Calculated properties

Task: estimate the HSE result for orthorhombic BeSiN$_2$ (#33) (at 2.5 gigapascals).
Answer: calculated band gap E$_g$ 6.50 eV

Q: What does WC give for Cr$_2$Mn (#63) (biaxially strained by +1.6% in the (010) plane, cell otherwise fixed)?
A: The calculated band gap E$_g$ is 0.00 eV.

Measurements on AlSb (F-43m) find a band gap of 1.63 eV (zincblende).
Q: What does DD-RSH-CAM give for zinc-blende AlSb?
A: The calculated band gap E$_g$ is 1.70 eV.

Task: estimate the GGA-PBEsol result for In$_2$Al$_2$N$_3$Sb (#6) (biaxially strained by +3% in the (100) plane, cell otherwise fixed).
Answer: calculated band gap E$_g$ 0.00 eV

Q: What does LAK give for In$_4$BAs$_3$Sb$_2$ (#160)?
A: The calculated band gap E$_g$ is 0.00 eV.

Task: estimate the r²SCAN result for VTaNbC3 (P-3m1) (on the lattice of TiTaNbC3).
Answer: calculated band gap E$_g$ 0.00 eV

Task: estimate the MS-B86bl result for YTaN$_2$ (#194).
Answer: calculated band gap E$_g$ 0.00 eV

Q: What does DFT-LDA give for Ge$_2$Te$_3$ (#166)?
A: The calculated band gap E$_g$ is 0.00 eV.

Q: What does LDA+SOC give for Zn3S2Te (P3m1) (-1% biaxial strain in the (0001) plane)?
A: The calculated band gap E$_g$ is 0.00 eV.

Task: estimate the HISS+SOC result for In6GaAlP8 (R3m).
Answer: calculated band gap E$_g$ 1.75 eV

Q: What does AM05 give for ZrRu$_2$Si (#225) (at 6 gigapascals)?
A: The calculated band gap E$_g$ is 0.30 eV.

Q: What does revPBE0 give for Sb$_2$ScAlO$_6$ (#160) (+2.25% shear, axes [1$\bar{1}$00] and [0001])?
A: The calculated band gap E$_g$ is 5.13 eV.

Q: What does GW (G0W0@PBE) give for CaY$_2$SnO$_6$ (#146) (+3% biaxial strain parallel to (10$\bar{1}$0))?
A: The calculated band gap E$_g$ is 4.98 eV.

Q: What does HSE12s give for MgCu$_2$Se$_2$ (#166)?
A: The calculated band gap E$_g$ is 1.58 eV.

Task: estimate the GGA-PBEsol result for ordered Pt$_2$Ge$_{0.5}$Si$_{0.5}$ (#123).
Answer: calculated band gap E$_g$ 0.00 eV

Q: What does GGA-PBEsol give for Ag6In (C2/m)?
A: The calculated band gap E$_g$ is 0.00 eV.

Q: What does HSE give for Ra$_3$SrTe$_4$ (#65)?
A: The calculated band gap E$_g$ is 2.52 eV.

As measured, CdZn3O4 (alloy, P63mc) has a band gap of 2.46 eV (film, near-band-edge luminescence).
Q: What does SCAN0 give for CdZn3O4 (P-4m2)?
A: The calculated band gap E$_g$ is 2.74 eV.

Task: estimate the HSE result for ZrTi2B2 (I4/mmm).
Answer: calculated band gap E$_g$ 0.00 eV

Q: What does r²SCAN give for Ta$_2$Ti$_2$CN$_3$ (#6)?
A: The calculated band gap E$_g$ is 0.00 eV.

Task: estimate the HSE result for KBO$_2$ (#122).
Answer: calculated band gap E$_g$ 8.28 eV

Task: estimate the optB88-vdW result for KPdS$_6$Br (#149) (remark: doubtful: it relaxed to a cell whose proportions differ from the given one's by over 8%).
Answer: calculated band gap E$_g$ 0.00 eV

Task: estimate the HSE result for GaAl3As3Sb (R3m).
Answer: calculated band gap E$_g$ 1.28 eV

Q: What does HSE give for B$_2$AsP (#156) (superlattice period 4 + 4)?
A: The calculated band gap E$_g$ is 1.42 eV.